cubic Ag2O (Pn-3m) by HSE06 → calculated band gap 1.20 eV [experimental value: band gap 1.46 eV (p-type)]
ordered Si0.5Sn0.5 (P6_3mc, No. 186), +0.5% (0001) biaxial strain by PBE (remark: doubtful: the gap is so narrow that the bands may be crossed or inverted) → calculated band gap 0.04 eV
LiOH (lithium hydroxide) (P4/nmm, No. 129), under uniaxial strain of -2.4% in the [110] direction by PBE0@PBE → calculated band gap 6.94 eV
ordered Mg0.25Zn0.75O (P3m1, No. 156) by PBEsol → calculated band gap 0.97 eV [experimental value: Mg0.25Zn0.75O (alloy, wurtzite, P63mc): band gap 3.8 eV (film, 300 K, optical absorption)]
zinc-blende AlP (F-43m) by PBE → calculated band gap 1.63 eV [experimental value: band gap 2.45 eV (300 K, indirect)]
ordered Hf0.5Zr0.5O2 (P-4m2, No. 115), ε_biax = +2.4% in the (001) plane, all other strains zero by GW (G₀W₀@LDA) → calculated band gap 5.68 eV
Cr2Au (I4/mmm) by PBE (remark: doubtful) → calculated band gap 0.00 eV
TlSe-type thallium indium disulfide by r2SCAN → calculated band gap 1.24 eV [experimental value: TlInS2 (C2/c): band gap 2.2 eV (indirect)]
ordered MoS0.25Se1.75 (P3m1, No. 156), -1.6% (0001) biaxial strain by PBE+D3(BJ) → calculated band gap 0.63 eV
SnS2 (tin(IV) sulfide), 2D sheet by PBEsol0 → calculated band gap 3.08 eV
MnFeCo3Ni3 (R-3m, No. 166), +1.6% (0001) biaxial strain by PBEsol → calculated band gap 0.00 eV
monoclinic potassium hexachlorotellurate by PBE → calculated band gap 2.79 eV